Crystal & Case & Method & Compression modulus [GPa] & lab value \\
\hline
WC-type NbN & - & LDA & 354 & NbN (hexagonal epsilon-NbN, P63/mmc): bulk modulus = 360 GPa (powder, synchrotron XRD in diamond-anvil cell) \\
simple cubic Sb & at 0.5 GPa & RPBE & 55 & Sb (rhombohedral, R-3m) at ambient pressure: bulk modulus = 38.2 GPa \\